Simulation summary

Q: What does HSE06@PBE give for HfZrS4 (space group Pc)?
A: The calculated bandgap energy is 2.09 eV.

Q: What does vdW-DF-cx give for Ca1 N1 S3 (space group R-3, rhombohedral)?
A: The calculated bandgap energy is 0.00 eV.

Q: What does RPBE give for Al2 Co1 Rh1 (space group P4/mmm, tetragonal) (uniaxial strain ∥ [100]: +1.5%)?
A: The DOS near EF (about ±0.2 eV) is 0.408 states/eV per atom, the average vF is 3.591 10⁵ m/s, the elastic strain energy is 2.420 meV per atom and the uniaxial stress (tension positive) is 3.924 GPa.

Task: estimate the PBE0@PBE result for Cl2 Cs1 K1 (space group R-3m, rhombohedral).
Answer: calculated minimum direct band gap 7.112 eV

Q: What does MACE-MPA-0 (machine-learned potential) give for As2 Ba2 Sn1 (space group Cmc21, orthorhombic)?
A: The atomic volume is 33.9 Å3/atom.

Task: estimate the r2SCAN result for Ag6InBi (space group Pmm2).
Answer: DOS near EF (about ±0.2 eV) 0.298 states/eV per atom

Task: estimate the r2SCAN result for an isolated sheet of Pt1 Se2 Te2 Zr1 (remark: doubtful).
Answer: CBM depth below vacuum 4.58 eV

Task: estimate the WC result for In1 S2 Ta1 (space group P63/mmc, hexagonal).
Answer: DOS near EF (about ±0.2 eV) 0.375 states/eV per atom

Task: estimate the LDA result for B2 cobalt aluminide (space group Pm-3m, cubic) (remark: doubtful).
Answer: average vF 3.082 10⁵ m/s

Q: What does HSEsol give for LaCuSTe (space group P21/c) (+1.5% biaxial strain in the (010) plane)?
A: The calculated bandgap energy is 1.02 eV.

Task: estimate the MACE-MPA-0 (machine-learned potential) result for spinel tricobalt tetrasulfide (under biaxial strain of +1.5% in the (001) plane).
Answer: elastic strain energy 4.235 meV per atom and mean in-plane stress σ∥ (positive = tensile) 3.076 GPa

When Zr (P63/mmc) is measured, the density is 6.49 g/cm³ (hexagonal) and a = 3.22 Å (hcp, 298 K).
Q: What does PBE give for α-zirconium?
A: The ρ_calc is 6.473 g/cm³, the a is 3.228 Å and the c-axis lattice parameter is 5.186 Å.

Task: estimate the PBE result for Ga3PO7 (space group R3m) (+3% biaxial strain in the (0001) plane).
Answer: direction-averaged hole mass mh (harmonic mean) 3.040 m_e

Experimentally, ZnS (F-43m) has a highest zone-centre phonon of 277 cm⁻¹ (Raman scattering at room temperature).
Q: What does BLYP give for zincblende zinc sulfide (remark: without LO-TO splitting)?
A: The highest-frequency Γ mode without LO–TO splitting is 239 cm-1.

Q: What does r2SCAN give for Sr2MgWO6 (strontium magnesium tungstate) (space group Fm-3m, cubic) (under biaxial strain of +2.4% in the (001) plane)?
A: The ρ_calc is 6.198 g/cm³, the avg. NN distance rNN is 2.112 Å, the minimum first-shell distance around O is 1.908 Å, the longest O bond length in the first coordination shell is 2.115 Å and the out-of-plane strain ε⊥ for the (001) orientation is -1.438 %.

Q: What does PBEsol give for N5 Nb1 V4 (space group R-3m, rhombohedral)?
A: The DOS near EF (about ±0.2 eV) is 0.751 states/eV per atom.

Q: What does PBEsol give for O6 Pb1 Sr1 Ti2 (space group I4mm, tetragonal) (uniaxial strain ∥ [001]: -0.75%) (remark: doubtful)?
A: The longest Ti bond length in the first coordination shell is 2.135 Å.

Q: What does PBE give for monoclinic lithium zirconate (space group C2/c, monoclinic) (under biaxial strain of +1.5% in the (001) plane)?
A: The longest Li bond length in the first coordination shell is 2.485 Å and the out-of-plane strain ε⊥ for the (001) orientation is -0.623 %.

Task: estimate the LDA result for Hf1 Si4 Ti2 Zr1 (space group Pm, monoclinic).
Answer: DOS near EF (about ±0.2 eV) 0.305 states/eV per atom

Q: What does PET-MAD-S 1.6 (machine-learned potential) give for Br1 Cs2 I1 (space group P4/mmm, tetragonal)?
A: The formation energy per atom is -2.02 eV per atom.

Q: What does SevenNet-l3i5 (machine-learned potential) give for Cr3 Ni1 Pb4 (space group P-3m1, trigonal)?
A: The atomic volume is 23.1 Å3/atom.

Task: estimate the HSE06@PBE result for ZnSnO2 (space group P4mm) (at 1.5 GPa).
Answer: calculated bandgap energy 2.01 eV

Q: What does PBE give for Al2 La1 O6 Sc1 (space group P-3m1, trigonal)?
A: The direction-averaged hole mass mh (harmonic mean) is 1.742 m_e, the GH is 66.98 GPa, the E_Hill is 176.9 GPa, the elastic constant C11 is 214.3 GPa and the elastic constant C12 is 116.4 GPa.

Q: What does PET-MAD-S 1.6 (machine-learned potential) give for NbSbI (space group R3m) (remark: doubtful: it includes the strain energy of another functional's geometry)?
A: The formation energy per atom is -0.11 eV per atom.

In the lab, unstrained Sr2GaTaO6 (I4/m) shows a volume of 12.27 Å³/atom (298 K, diffraction).
Task: estimate the PET-OMat-S (machine-learned potential) result for double perovskite strontium gallium tantalate (space group Fm-3m, cubic) (under biaxial strain of +2% in the (110) plane).
Answer: atomic volume 13.1 Å3/atom

When SnSe (α, Pnma) is measured, the shear modulus is 16 GPa, the Young's modulus is 39 GPa and the Poisson's ratio is 0.22.
Q: What does PBEsol give for NaCl-type tin selenide?
A: The GH is 26.91 GPa, the E_Hill is 69.33 GPa, the elastic constant C11 is 144.1 GPa, the elastic constant C12 is 9.84 GPa, the elastic constant C44 is 12.99 GPa and the VRH Poisson's ratio is 0.288.

Measurements on unstrained Cd1 Se2 Zn1 (alloy, F-43m) find a band gap of 2.1 eV (experimental value quoted from Adachi's 2009 compilation).
Task: estimate the r²SCAN+rVV10 result for Cd1 Se2 Zn1 (space group P-4m2, tetragonal) (under biaxial strain of +3% in the (001) plane).
Answer: calculated minimum direct band gap 1.227 eV

Q: What does rev-vdW-DF2 give for Fe1 Ru2 Sn1 (space group Fm-3m, cubic)?
A: The bulk modulus is 213 GPa.

Q: What does PET-OMat-S (machine-learned potential) give for LiSbTe2 (space group R3m)?
A: The frequency of the lowest Γ-point optical mode (negative values denote imaginary frequencies) is 42.80 cm-1.

Task: estimate the PBEsol result for C1 N1 Ta1 V1 (space group P31m, trigonal) (uniaxial [11-20] strain of +1.5%, laterally clamped).
Answer: DOS near EF (about ±0.4 eV) 0.615 states/eV per atom, elastic strain energy 3.752 meV per atom and uniaxial stress (tension positive) 8.277 GPa

Q: What does PET-OMat-S+D3(BJ) (machine-learned potential) give for Al1 As1 B1 N1 (space group P-6m2, hexagonal)?
A: The formation energy per atom is -0.17 eV per atom.

Measurements on CdF2 (Fm-3m) find an electronic permittivity of 2.4 (fluorite, 80 K) and a refractive index of 1.56 (C1 (fluorite), at 589 nm).
Task: estimate the PBEsol+D3(BJ) result for cubic cadmium fluoride.
Answer: frequency of the lowest Γ-point optical mode (negative values denote imaginary frequencies) 234.1 cm-1, ε∞ (isotropic average) 2.896, n∞ (orientational average) 1.702 and birefringence n∥ − n⊥ relative to the optic axis 0.000